Calculations on RuCo [Cm] with PET-OMat-S (machine-learned potential) (remark: without LO-TO splitting) yield a highest phonon wavenumber at q = 0 (without LO–TO splitting) of 253 cm-1.
Calculations on VTaO4 [I-4m2] (ISPIN = 1) with WC yield a N(E) within ~0.4 eV of EF of 0.497 states/eV per atom.
With HSE06@PBE, we obtain for PbSbAsO6 [P312] ((0001) in-plane biaxial strain of +1%) a computed VBM–CBM gap of 2.99 eV.
Calculations on NbMoN2 [R-3m] with PET-OMat-S (machine-learned potential) yield a lowest q = 0 optical phonon frequency ν_opt (minus sign if imaginary) of -242.2 cm-1.
With HSE06, we obtain for AuB3O6 [C2] a computed VBM–CBM gap of 0.00 eV.
With SevenNet-0 (machine-learned potential), we obtain for TaVO5 [I4mm] a V/N of 17.6 A^3/atom. As measured, TaVO5 (Pnma) has a volume of 16.19 Å³/atom (diffraction).
With r2SCAN, we obtain for TiNb3CN3 [P4/mmm] (+1% biaxial strain in the (001) plane) a lattice parameter a of 4.436 Å, a unit-cell parameter c of 4.363 Å, a mass density of 7.362 g/cc, a ⟨dNN⟩ of 2.182 Å, a distance from niobium to the closest atom in its first coordination shell of 2.182 Å and a longest Nb bond length in the first coordination shell of 2.218 Å.
With r2SCAN, we obtain for BAs [P-6m2] (remark: doubtful: it includes the strain energy of another functional's geometry) an enthalpy of formation of 0.29 eV per atom.
With PET-OMat-S (machine-learned potential), we obtain for ordered ZnSe0.5Te0.5 [P3m1] a bulk modulus of 47 GPa.
Calculations on ZnCoNiO4 [Imma] with PBE yield a N(E) within ~0.4 eV of EF of 0.351 states/eV per atom, a near-EF spin polarization of 67.89 % and a largest on-site spin moment of 0.847 μ_B.
With PBEsol, we obtain for ordered PbS0.5Te0.5 [R-3m] a V/N of 29.3 A^3/atom.
With PBE, we obtain for CuO [P42/mmc] (under uniaxial strain of +0.75% in the [001] direction) a V/N of 11.3 A^3/atom. Experiment gives unstrained CuO (C2/c) a volume of 10.11 Å³/atom (diffraction).
Calculations on ordered Hf0.5Zr0.5O2 [P4/mmm] (under 8 GPa) with PBE (remark: doubtful) yield a directional harmonic mean hole mass ⟨1/mh*⟩⁻¹ of 0.709 m_e.
Calculations on a 2D sheet of MnFeBr4 (+4% in-plane uniaxial strain perpendicular to the shortest lattice vector, other dimensions fixed) with PBEsol yield a WF of 5.25 eV.
With PBE, we obtain for NbW2MoO8 [Cmmm] a N(E) within ~0.4 eV of EF of 0.400 states/eV per atom.
With PBEsol, we obtain for CeZrNi4 [F-43m] (under uniaxial strain of +3% in the [111] direction) a V/N of 14.3 A^3/atom.